Computed values

Formula, Space group, Method, Remark, Theoretical minimum direct band gap [eV], measured
cervantite (SbO2), -, HSEsol, -, 3.44, "band gap 3.26 eV (powder, UV-vis absorption at room temperature)"
CsTbCdSe3, Cmcm, B3LYP, 4f levels left out, 3.26, "band gap 2.67 eV (single crystal, (010) face)"